Task: estimate the r2SCAN result for epsilon1-Cu3Ge in Pmmn.
Answer: volume 12 Å³ per atom

Task: estimate the HSE06 result for GeLuO6Ta in P312.
Answer: energy of formation -2.7 eV per atom

Q: What does r2SCAN+D4 give for SC16 BrCu?
A: The energy of formation is -0.3 eV per atom.
Experiment gives BrCu (sphalerite, F-43m) a formation enthalpy of -104.6 kJ/mol, or -0.5421 eV/atom.

Q: What does r2SCAN+rVV10 give for AgCl3Hg in R3c?
A: The net moment is 0.0 μB per atom.

Q: What does r2SCAN+U give for Co3H5O9Se in Cm (remark: the magnetic order is undecided)?
A: The net moment is 0.3 μB per atom.

Task: estimate the r2SCAN result for C2CaLiN in P1.
Answer: energy of formation -0.5 eV per atom

Task: estimate the r2SCAN+rVV10 result for TlHg3O2F3 in C2/c.
Answer: volume 16 Å³ per atom

Task: estimate the HSE06 result for Br3CsV in P6_3/mmc.
Answer: band gap by HSE06 4.09 eV

Task: estimate the PBE result for ClScTe in Pmmn.
Answer: theoretical least direct gap 0.71 eV

Q: What does r2SCAN+U give for AcVO3 in Pm-3m?
A: The theoretical least direct gap is 1.24 eV.

Q: What does r2SCANh give for K2PdH4 in P4/mmm?
A: The energy of formation is -0.4 eV per atom.

Task: estimate the r2SCAN result for CsNdCdTe3 in Cmcm.
Answer: volume 40 Å³ per atom
Experiment gives it a volume of 38.20 Å³/atom (293 K, diffraction).

Q: What does r2SCAN+U give for Mn2O6SrU in Fm-3m?
A: The largest atomic moment is 4.85 μB, the magnetisation is 0.00 T and the lead of parallel spins over the best other order is -2 meV per magnetic atom.

Q: What does r2SCAN give for Bi3FY5 in P6_3/mcm?
A: The energy of formation is -1.3 eV per atom.

Task: estimate the r2SCAN result for CuF6Ir in P-1.
Answer: volume 12 Å³ per atom

Q: What does DD-RSH-CAM with spin-orbit coupling give for GaInS4Zn in R3m?
A: The theoretical excess of the least direct gap over the band gap by DD-RSH-CAM is 0.00 eV.

Q: What does r2SCAN+rVV10 give for INbSe in R3m?
A: The density is 6.23 g/cm³, the energy above competing phases is -32 meV/atom and the cohesive energy is 4.56 eV/atom.

Task: estimate the derived from G₀W₀@HSE06 result for FeH7La in R3m (start: HSE06).
Answer: narrowing of HSE06's gap by G0W0 0.03 eV

Task: estimate the r2SCAN+D4 with independent particles and HSE06's gap, at long wavelengths result for GaGe2Br7 in P-1 (gap: HSE06, wavelength: 589, thickness: 500).
Answer: long-wave refractive index by independent particles 2.07 and long-wave birefringence by independent particles 0.063

Task: estimate the r2SCAN result for Ba4KOSb3 in I4/mcm.
Answer: net moment 0.0 μB per atom

Task: estimate the r2SCAN with spin-orbit coupling result for TaRuSb in F-43m.
Answer: overall share of the conduction edge's spins on one axis in r2SCAN 33 % and valley splitting of the valence edge in r2SCAN 0.000 meV

Q: What does r2SCAN give for AuF5Li2 in P2_1/c?
A: The electronic permittivity by r2SCAN is 2.57.

Q: What does PBE give for Li2Hg2O2BrCl in Pmma?
A: The density is 5.95 g/cm³ and the cohesive energy is 2.61 eV/atom.

Task: estimate the PBE result for AlAsO3 in R-3.
Answer: energy of formation -2.1 eV per atom